{"formula": "Pb2Zn2Se3Te", "sg": "Pm", "xc": "PBEsol", "atomic volume [Å³ per atom]": 27.9}
{"formula": "HfNbTi2O8", "sg": "Cmm2, No. 35", "case": "at 5 GPa", "xc": "PBEsol", "atomic volume [Å³ per atom]": 11.0}
{"formula": "InGa3Se4", "sg": "P3m1, No. 156", "xc": "PET-MAD-S 1.6+D3(BJ) (machine-learned potential)", "atomic volume [Å³ per atom]": 25.5}
{"formula": "Al2ScInN4", "sg": "P2/m, No. 10", "case": "+1.6% uniaxial strain along [001]", "xc": "PBEsol", "total energy per atom referenced to zero strain [meV per atom]": 3.017, "uniaxial stress (tension positive) [GPa]": 6.058}
{"formula": "Pb2FeNbO6", "sg": "P4/mmm", "xc": "LAK", "remark": "not the ground state", "magnetization M [μ_B/atom]": 0.50}
{"formula": "CsNbWO6", "sg": "Imma, No. 74", "case": "+4.5% biaxial strain in the (100) plane", "xc": "PBE", "atomic volume [Å³ per atom]": 17.2}
{"formula": "MoReSe4", "sg": "P-6m2, No. 187", "xc": "PBE", "N(E) within ~0.2 eV of EF [states/eV per atom]": 0.543}
{"formula": "AuAg2Sn", "sg": "P-6m2, No. 187", "xc": "PBE", "N(E) within ~0.2 eV of EF [states/eV per atom]": 0.421, "Fermi-surface average of vF [10⁵ m/s]": 9.715}
{"formula": "YCo5", "sg": "P6/mmm, No. 191", "case": "-1% biaxial strain in the (10-10) plane", "xc": "PBE", "magnetization M [μ_B/atom]": 1.17, "lab value": "unstrained YCo5 (CaCu5 type, P6/mmm): saturation moment per atom = 1.37 μB (1.4 K)"}
{"formula": "Cd2ZnTe3", "sg": "Cm, No. 8", "case": "+0.5% uniaxial strain along [001]", "xc": "PBE", "CBM effective mass [mₑ]": 0.06}
{"formula": "NbSi4CGe4", "sg": "R3m, No. 160", "xc": "LDA", "atomic volume [Å³ per atom]": 18.9}
{"formula": "CuAu-ordered AlGaAs2", "xc": "PET-OMAD-S+D3(BJ) (machine-learned potential)", "atomic volume [Å³ per atom]": 22.1}
{"formula": "titanium orthosilicate (TiSiO4)", "sg": "Pmma, No. 51", "xc": "rigid-ion Morse (force field)", "GH [GPa]": 33.11, "modulus of elasticity (Hill average) [GPa]": 90.19, "VRH Poisson's ratio": 0.362, "longitudinal wave velocity of the polycrystalline aggregate [km s⁻¹]": 8.884, "aggregate shear-wave velocity VS [km s⁻¹]": 4.133, "θD^el [K]": 510.7}
{"formula": "In5ScN6", "sg": "R3, No. 146", "xc": "GFN1-xTB (tight binding)", "single-crystal elastic constant C44 [GPa]": 22.34, "VRH Poisson's ratio": 0.343, "longitudinal wave velocity of the polycrystalline aggregate [km s⁻¹]": 4.170, "aggregate shear-wave velocity VS [km s⁻¹]": 2.040, "θD^el [K]": 279.6}
{"formula": "KLuSn2O6", "sg": "Amm2", "xc": "SevenNet-l3i5 (machine-learned potential)", "atomic volume [Å³ per atom]": 13.7}
{"formula": "Hg3SeTe2", "sg": "P3m1", "xc": "PBE", "ρ [g/cc]": 7.435, "average nearest-neighbour interatomic distance [Å]": 2.796, "a-axis length [Å]": 4.621, "c lattice constant [Å]": 11.30, "average Hg-site bond length (4 nearest neighbors) [Å]": 2.830}
{"formula": "AuO2F6", "sg": "P-1", "case": "at 2 GPa", "xc": "r²SCAN+D3(BJ)", "atomic volume [Å³ per atom]": 11.7, "lab value": "AuO2F6 (P-1) at ambient pressure: volume = 13.27 Å³/atom (diffraction)"}
{"formula": "Be3CdO4", "sg": "Pm", "case": "on the lattice of Be3ZnO4", "xc": "GW (G0W0@PBE)", "calculated direct gap Eg,dir [eV]": 4.477}
{"formula": "molybdenum (Mo)", "sg": "Fm-3m, No. 225", "xc": "EAM (force field)", "remark": "doubtful: the cell is unstable against strain in DFT", "longitudinal wave velocity of the polycrystalline aggregate [km s⁻¹]": 4.746, "aggregate shear-wave velocity VS [km s⁻¹]": 2.420, "θD^el [K]": 311.1, "lab value": "Mo (Im-3m): longitudinal speed of sound = 6.29 km/s (293 K), Debye temperature = 380 K (approximate value); Mo (bcc, Im-3m): transverse speed of sound = 3350 m/s"}
{"formula": "Hf4ZrS10", "case": "atomically thin sheet, +3% uniaxial strain in its plane, at right angles to a shortest lattice vector", "xc": "LAK", "EA [eV]": 5.06}
{"formula": "ZrSi3O8", "sg": "R3m, No. 160", "case": "at 1 GPa", "xc": "rigid-ion Morse (force field)", "atomic volume [Å³ per atom]": 20.3}
{"formula": "Ir2Co5Ni", "sg": "C2/m, No. 12", "case": "+1.6% uniaxial strain along [100]", "xc": "PBEsol", "a-axis length [Å]": 8.842, "lattice parameter b [Å]": 5.097, "c lattice constant [Å]": 4.358, "ρ [g/cc]": 13.23, "average nearest-neighbour interatomic distance [Å]": 2.520, "minimum distance from Ir to its nearest neighbors [Å]": 2.523}
{"formula": "CaZn3S4", "sg": "Amm2", "xc": "PBE", "min. optical phonon freq. at Γ (imag. as negative) [cm^-1]": 34.09, "one-third of the trace of the high-frequency dielectric tensor": 5.177, "static refractive index n(0) averaged over directions": 2.275}
{"formula": "HfSnS4", "sg": "P-3m1, No. 164", "xc": "rev-vdW-DF2", "GH [GPa]": 25.56, "modulus of elasticity (Hill average) [GPa]": 63.24, "single-crystal elastic constant C11 [GPa]": 136.0, "single-crystal elastic constant C12 [GPa]": 30.45, "single-crystal elastic constant C13 [GPa]": 13.45}
{"formula": "ScPb2NbO6", "sg": "Pmm2, No. 25", "case": "+0.5% uniaxial strain along [010]", "xc": "PBEsol", "atomic volume [Å³ per atom]": 13.7}
{"formula": "CdTiO2Se", "sg": "P4/mmm, No. 123", "xc": "PBEsol", "N(E) within ~0.2 eV of EF [states/eV per atom]": 0.155}
{"formula": "Sn2Si3C5", "sg": "R3m, No. 160", "case": "on the lattice of Ge2Si3C5", "xc": "rev-vdW-DF2", "average nearest-neighbour interatomic distance [Å]": 1.831, "mean first-shell distance ⟨R⟩ for the Sn site [Å]": 2.075}
{"formula": "Y3GaN4", "sg": "R-3m, No. 166", "xc": "SevenNet-0 (machine-learned potential)", "GH [GPa]": 43.99, "modulus of elasticity (Hill average) [GPa]": 120.7, "single-crystal elastic constant C11 [GPa]": 228.7, "single-crystal elastic constant C12 [GPa]": 141.0, "single-crystal elastic constant C13 [GPa]": 102.4, "single-crystal elastic constant C33 [GPa]": 258.1}
{"formula": "fct iron platinum", "case": "+0.5% biaxial strain in the (001) plane", "xc": "MEAM (force field)", "remark": "without LO-TO splitting", "highest phonon wavenumber at q = 0 (without LO–TO splitting) [cm^-1]": 223}
{"formula": "PbGeMoO6", "sg": "P312, No. 149", "xc": "PBE", "ΔHf [eV per atom]": -1.65}
{"formula": "AlGaSb2", "sg": "P3m1, No. 156", "xc": "HSE06", "calculated band-gap energy [eV]": 0.75}
{"formula": "Cr2Br5", "sg": "C2/c, No. 15", "xc": "LDA", "maximum site-projected spin moment [Bohr magnetons]": 3.982}